When Mn4ZnGaC2 (space group P-6m2) is calculated with PET-OMat-S (machine-learned potential), the mean atomic volume is 11 Å^3/atom.
When Co2Cu5 (space group C2/m) is calculated with PET-OMat-S (machine-learned potential), the mean atomic volume is 12 Å^3/atom.
When altaite (PbTe) is calculated with GGA-PBEsol, the mean atomic volume is 33 Å^3/atom. Experiment gives it a volume of 29.18 Å³/atom (diffraction).
When Ba4Au2O (space group I4/mmm) is calculated with GGA-PBEsol, the mean atomic volume is 32 Å^3/atom.
We ran DFT-LDA on Ti3Ge (space group Cmcm) and found that its mean atomic volume is 15 Å^3/atom.
We ran GGA-PBEsol on Sr3Cd2P4 (space group C2/m) and found that its mean atomic volume is 24 Å^3/atom.
We ran GGA-PBEsol on Y8Cu3Au3Zn2 (space group I4/mmm) and found that its mean atomic volume is 21 Å^3/atom.
We ran rVV10 on Ge2SbSe3 (space group P2_1/m) and found that its mean atomic volume is 27 Å^3/atom.
When ZrW2MoN2 (space group P4mm) is calculated with r2SCAN meta-GGA, the mean atomic volume is 13 Å^3/atom.
We ran r2SCAN meta-GGA on Tl8S2TeSe (space group P-1) and found that its mean atomic volume is 33 Å^3/atom.
We ran r2SCAN meta-GGA on Mg3Se2S (space group Cm) and found that its mean atomic volume is 25 Å^3/atom.
We ran PET-MAD-S 1.6 (machine-learned potential) on Ag3SbS2Se2 (space group P1) and found that its mean atomic volume is 26 Å^3/atom.